First-principles data

| compound | symmetry | system | method | remark | result | observed |
|---|---|---|---|---|---|---|
| cubic GeF2 (germanium(II) fluoride) | Fm-3m | - | GGA-PBE | - | density 4.32 g/cm³; ΔE vs. competing phases 192 meV atom⁻¹; cohesive energy Ec 3.92 eV atom⁻¹ | GeF2 (P212121): cohesive energy = 4.19 eV per atom (heats of formation); GeF2 (orthorhombic, P212121): density = 3.64 g/cm³ (298 K) |
| orthorhombic Ag2S (silver(I) sulfide) | Cmcm | - | r2SCAN meta-GGA | - | magnetization M 0.00 μ_B/atom | - |
| rhombohedral ClH3O3U | R3m | - | the learned potential PET-OMATPES, at its own relaxed structure and not DFT's | - | equilibrium volume predicted by a machine-learned interatomic potential 11.62 Å3/atom; formation energy from a machine learning potential at its own optimized geometries -1.898 eV atom⁻¹; ML-potential decomposition energy (negative if stable, all structures relaxed with the same potential) 69 meV atom⁻¹ | - |
| CsBa7Ge3Bi | Pm | - | HSE06 hybrid DFT | - | computed band gap 0.45 eV | - |
| orthorhombic NNbTa | Pca21 | - | GGA-PBEsol | - | E_form -1.06 eV atom⁻¹ | - |
| ZrCuSiAs-type AsLaMnO | - | - | r2SCAN meta-GGA | - | density 6.15 g/cm³; ΔE vs. competing phases -190 meV atom⁻¹; cohesive energy Ec 5.42 eV atom⁻¹ | - |
| cubic cesium lead tribromide | - | - | r2SCAN+rVV10 | - | modulus of rigidity (G) 10 GPa; tensile modulus 26 GPa | CsPbBr3 (Pnma): Young's modulus = 15.8 GPa |
| tetragonal As2CaFe | P4/nmm | - | r2SCAN meta-GGA | - | E_form -0.72 eV atom⁻¹ | - |
| orthorhombic In4Pt2Th5 | Pbam | - | GGA-PBEsol | - | mean linear thermal expansion coefficient at 300 K (full QHA, PBEsol) 10.4 ×10⁻⁶ K⁻¹; absolute ratio of negative- to positive-Grüneisen mode contributions to thermal expansion at 300 K (PBEsol) 1 % | - |
| tetragonal Ge2Lu4O | I4/mmm | - | r2SCAN meta-GGA | - | computed band gap 0.00 eV | - |
| monoclinic Fe7Li7Mo2O16 | C2/m | - | r2SCAN+U | - | magnetization M 0.34 μ_B/atom | - |
| trigonal F6LiNaNi | P321 | - | r2SCAN+U | - | density 3.26 g/cm³; ΔE vs. competing phases 1 meV atom⁻¹ | - |
| tetragonal Ni2ScSn2V | P-4m2 | - | r2SCAN meta-GGA | - | E_form -0.45 eV atom⁻¹ | - |
| rhombohedral Au3Bi2Cs2Na | R3m | - | r2SCAN+rVV10 | - | E_form -0.36 eV atom⁻¹ | - |
| orthorhombic CsO2 (caesium superoxide) | Immm | - | r2SCAN+U | - | volume per atom 23.5 Å3/atom | CsO2 (I4/mmm): volume = 24.55 Å³/atom (diffraction) |
| rhombohedral Ni3Sc12Zn4 | R3 | - | GGA-PBE | - | density 4.26 g/cm³; ΔE vs. competing phases 72 meV atom⁻¹; cohesive energy Ec 3.85 eV atom⁻¹; N(EF) 0.41 per eV per atom | - |
| TaMnAs2F | Ima2 | - | HSE06 hybrid DFT | - | computed band gap 0.00 eV | - |
| Na3MoRh2As3 | P21/m | - | PET-OMAD | - | thermal pressure coefficient at 300 K from a machine-learning potential 2.33 MPa/K | - |
| CsRuF3 | P4/mmm | - | r2SCAN meta-GGA | - | volume per atom 18.0 Å3/atom | - |
| tetragonal F4MnPd | P-421m | - | r2SCAN+U | - | magnetization M 0.00 μ_B/atom | - |
| KGd(SeO4)2 | P-3m1 | - | r2SCAN meta-GGA | - | modulus of rigidity (G) 18 GPa; tensile modulus 44 GPa | - |
| rhombohedral CrLi2O4V | R-3m | - | r2SCAN+U | the magnetic order is undecided | magnetization M 0.00 μ_B/atom | - |
| (20-1) monoclinic AlO4W surface | C2/m | against: water | r2SCAN meta-GGA | - | ionization potential (semilocal DFT) 6.95 eV; electron affinity Eea calculated with a semilocal XC functional 5.54 eV | - |
| monoclinic AsBeRb | C2/m | - | r2SCAN+rVV10 | - | B0 28 GPa | - |
| tetragonal Cu3GdO8Pb2Sr2 | P4/mmm | - | r2SCAN meta-GGA | - | magnetization M 0.00 μ_B/atom | - |
| monoclinic Pt3SiY2 | P21 | - | r2SCAN meta-GGA | - | E_form -1.26 eV atom⁻¹ | - |
| triclinic Na4TiO4 (sodium orthotitanate) | P-1 | - | r2SCAN meta-GGA | - | density 2.70 g/cm³; ΔE vs. competing phases -63 meV atom⁻¹; cohesive energy Ec 4.57 eV atom⁻¹ | - |
| Co3O4 | Fd-3m | - | r2SCAN meta-GGA | - | density 6.14 g/cm³; ΔE vs. competing phases -98 meV atom⁻¹; cohesive energy Ec 5.01 eV atom⁻¹ | density = 6.07 g/cm³ (288 to 298 K), cohesive energy = 3162 kJ/mol (standard enthalpy of atomisation at 298 K) |
| orthorhombic CsO4TaTl2 | Imm2 | - | HSE06 hybrid DFT | - | E_form -1.85 eV atom⁻¹ | - |
| 1T-manganese(IV) oxide | P-3m1 | - | r2SCAN+U | - | magnetization M 1.00 μ_B/atom | - |
| half-Heusler GdNiSb | - | - | r2SCAN meta-GGA | - | maximum local magnetic moment 7.04 Bohr magnetons; μ0M 0.00 T; FM stabilisation energy against the most favourable competing order -4.4 meV per magnetic atom | - |
| tetragonal CeFe5Rh10 | I4/mmm | - | r2SCAN meta-GGA | - | E_form -0.22 eV atom⁻¹ | - |